Simulation summary

neodymium phosphate (space group P2_1/c)
functional: revPBE
polycrystalline shear modulus G: 47.7 GPa
polycrystalline Young's modulus E: 123 GPa
ν_iso: 0.292
C11: 218 GPa
C12: 68.1 GPa
C13: 74.3 GPa
measured: shear modulus 63 GPa (polycrystal), Young's modulus 157 GPa (polycrystal)

lead chromate (space group P2_1/c)
functional: rVV10
polycrystalline shear modulus G: 21.7 GPa
polycrystalline Young's modulus E: 57.5 GPa
ν_iso: 0.327
C11: 114 GPa
C12: 28.0 GPa
C13: 34.5 GPa